DFT results

At the BEEF-vdW level, the As(S) defect (next to 3 Ba, 1 Ca and 2 Sr) in Ba₂SrCaS₄ (P2/m, monoclinic) (substituted fraction x = 1/16) (remark: doubtful: differences from other cells or methods may come from unequal k-meshes, smearings or other settings) shows a maximum atom-resolved spin moment of 0.319 μB.
At the AM05 level, Ba3NiO4 (R-3c) shows a maximum atom-resolved spin moment of 1.243 μB.
At the HSE level, the (100) surface of FePdNi (I4mm) (6.5 Å film) (remark: doubtful: the result may have an error that comes from the set-up or the analysis) shows a maximum atom-resolved spin moment of 3.485 μB.
At the HSEsol level, ZrNb2MoS8 (P3m1) shows a maximum atom-resolved spin moment of 0.626 μB.
At the LDA+U level, the MnNiF₆(112̄0) surface (R3̄, rhombohedral) (9.9 Å slab) shows a maximum atom-resolved spin moment of 3.291 μB.
At the LAK level, InFeTa₂O₈ (Cm, monoclinic) shows a maximum atom-resolved spin moment of 4.176 μB.
At the EV93 level, CrGaB₂O₆ (R3̄, rhombohedral) shows a maximum atom-resolved spin moment of 2.864 μB.
At the GGA-PBEsol level, a (100) surface slab of Rb₃NiO₂ (t ≈ 9 Å, outermost Rb atoms replaced with Cs) shows a maximum atom-resolved spin moment of 0.827 μB.
At the WC level, SrMnF₅ (C2/c, monoclinic) (remark: not the ground state) shows a maximum atom-resolved spin moment of 3.641 μB.
At the HSE level, the (010) surface of SrAgCrTe3 (P21/m) (4.2 Å film) shows a maximum atom-resolved spin moment of 3.591 μB.
At the r²SCAN level, a (112̄0) surface slab of gadolinium oxide (Gd₂O₃) (t ≈ 7 Å, outermost Gd atoms replaced with Ga) shows a maximum atom-resolved spin moment of 6.852 μB.
According to optPBE-vdW, K₂NiCl₅ (I4mm, tetragonal) has a maximum atom-resolved spin moment of 0.670 μB.
At the PBEsol+U level, tetragonal spinel GeCu₂O₄ shows a maximum atom-resolved spin moment of 0.686 μB. Experimentally, it has an ordered moment of 0.89 μB (for Cu, 2 K, neutron powder diffraction).
According to r²SCAN, SrV₂P₄O₁₄ (P1̄, triclinic) has a maximum atom-resolved spin moment of 1.876 μB.
According to MN15-L, the Cd(Ag) defect in NaAgC₂N₂ (R3̄m, rhombohedral) (substituted fraction x = 1/4) has a maximum atom-resolved spin moment of 0.057 μB.
According to LAK, Ca₄IrO₆ (R3̄c, rhombohedral) has a maximum atom-resolved spin moment of 0.627 μB. Experimentally, it has an ordered moment of 0.42 μB (for Ir, taking the moments' arrangement from a calculation, at 4 K, by neutron diffraction, on a powder).
At the HSE level, CsMnInCl₆ (P312, trigonal) shows a maximum atom-resolved spin moment of 4.631 μB.
According to HSE, Ba₂RuSnO₆ (Fm3̄m, cubic) has a maximum atom-resolved spin moment of 1.322 μB.
According to r²SCAN, BaCuO₆I (P312, trigonal) has a maximum atom-resolved spin moment of 1.008 μB.
At the r²SCAN level, the (100) surface of UNCl (P4/nmm) (3.8 Å film) shows a maximum atom-resolved spin moment of 1.990 μB.
At the r²SCAN level, the neutral Va(O) defect in Cs₂OsO₂F₄ (C2/m, monoclinic) (periodic cell with 36 atoms) (remark: doubtful: differences from other cells or methods may come from unequal k-meshes, smearings or other settings) shows a maximum atom-resolved spin moment of 0.831 μB.
According to r²SCAN, β-lithium iron phosphate has a maximum atom-resolved spin moment of 3.533 μB. As measured, LiFePO4 (olivine, Pnma) has an ordered moment of 3.93 μB (single crystal, for Fe, 10 K, single-crystal neutron diffraction).
At the r²SCAN+rVV10 level, Sn substituting for V in Sr3V2O8 (R-3m) (25% Sn) (remark: doubtful: the cell's symmetry or starting geometry may have kept it from a lower structure) shows a maximum atom-resolved spin moment of 0.290 μB.
According to HSE03, Hf3V2Se9Te (P3m1) has a maximum atom-resolved spin moment of 1.768 μB.
According to HISS, the (100) surface of Fe5Co3 (I4/mmm) (7.9 Å film) has a maximum atom-resolved spin moment of 3.317 μB.
At the HISS level, the (11-20) surface of SrRhF6 (R-3m) (3.6 Å film) shows a maximum atom-resolved spin moment of 0.723 μB.
According to N12, CsRb2IrO4 (I-4m2) has a maximum atom-resolved spin moment of 0.903 μB.
At the HSE level, the neutral Hᵢ defect in GeCr₂VSe₆ (R3, rhombohedral) (periodic cell with 40 atoms) (remark: doubtful: the result may have an error that comes from the set-up or the analysis) shows a maximum atom-resolved spin moment of 3.136 μB.
According to HSE, the Rb₂NaRuF₆(110) surface (Fm3̄m, cubic) (12.0 Å slab) has a maximum atom-resolved spin moment of 0.736 μB.
At the r²SCAN level, a (110) film of LaPtAs (about 7 Å thick (on the ordered crystal's own axes), with Gd for the outermost La) shows a maximum atom-resolved spin moment of 7.086 μB.
At the r²SCAN level, Zn₂V₃O₈ (C2/m, monoclinic) shows a maximum atom-resolved spin moment of 0.999 μB.
According to HISS, the (11-20) surface of KUF6 (R-3) (3.8 Å film) has a maximum atom-resolved spin moment of 0.858 μB.